Computed values

BaSc2S4 in Pnma, (100) surface by DFT-r2SCAN => ionization potential (IP) 3.72 eV
ZnGa2S4 in P-42m, (101) surface by DFT-r2SCAN => ionization potential (IP) 6.46 eV
CaAl12O19 in P63/mmc, (10-10) surface by DFT-r2SCAN => ionization potential (IP) 5.75 eV
ramsdellite titanium(IV) oxide (001) surface by DFT-r2SCAN => ionization potential (IP) 7.90 eV; vs measured: TiO2 (P42/mnm): ionisation energy 7.36 eV (single crystal, (001) face, photoelectron spectroscopy)
tetragonal BeGa₂S₄ (103) surface in I4̄2m, tetragonal by DFT-r2SCAN => ionization potential (IP) 6.99 eV
2H-strontium nickelate (101̄0) surface, NM calculation by r²SCAN+U => ionization potential (IP) 4.62 eV
rhombohedral Bi₃ScO₆ (112̄0) surface in R3̄, rhombohedral by DFT-r2SCAN => ionization potential (IP) 4.72 eV
cubic trimagnesium diarsenide (111) surface in Ia3̄, cubic by r²SCAN+rVV10 => ionization potential (IP) 4.51 eV
Te2SeO7 in Pmn21, (010) surface by r²SCAN+rVV10 => ionization potential (IP) 8.39 eV
orthorhombic CsYCdTe₃ (010) surface in Cmcm, orthorhombic by DFT-r2SCAN => ionization potential (IP) 2.90 eV
alpha-copper(II) orthovanadate (001) surface by r²SCAN+U+rVV10 => ionization potential (IP) 7.27 eV
orthorhombic KZnScTe₃ (010) surface in Cmcm, orthorhombic by DFT-r2SCAN => ionization potential (IP) 3.17 eV
monoclinic BiInTa₂O₈ (100) surface in P2/c, monoclinic by DFT-r2SCAN => ionization potential (IP) 4.55 eV
Al4SnSb2Te in I-42m, (102) surface by r²SCAN+rVV10 => ionization potential (IP) 5.02 eV
rhombohedral LiGdTe₂ (0001) surface in R3̄m, rhombohedral by r²SCAN+rVV10 => ionization potential (IP) 4.46 eV
orthorhombic polonium(IV) oxide (001) surface in Pbca, orthorhombic by DFT-r2SCAN => ionization potential (IP) 5.82 eV
Nd3SbO7 in Cmcm, (101) surface by DFT-r2SCAN (remark: 4f levels left out) => ionization potential (IP) 5.96 eV
orthorhombic CuGeAsSe (110) surface in Pmn2₁, orthorhombic by DFT-r2SCAN => ionization potential (IP) 5.06 eV
trigonal CaCd₂Sb₂ (101̄1) surface in P3̄m1, trigonal by r²SCAN+rVV10 => ionization potential (IP) 4.12 eV
tetragonal K₂BaTa₂O₇ (001) surface in I4/mmm, tetragonal by DFT-r2SCAN => ionization potential (IP) 4.24 eV
orthorhombic NaCuHf₂Se₅ (010) surface in Cmcm, orthorhombic by DFT-r2SCAN => ionization potential (IP) 4.13 eV
rhombohedral trimanganese tellurate (0001) surface in R3̄, rhombohedral by r²SCAN+U => ionization potential (IP) 4.44 eV
Sm3SbO7 in Cmcm, (011) surface by DFT-r2SCAN (remark: 4f levels left out) => ionization potential (IP) 6.02 eV
rhombohedral CaSnSe₂ (0001) surface in R3̄m, rhombohedral by r²SCAN+rVV10 => ionization potential (IP) 4.48 eV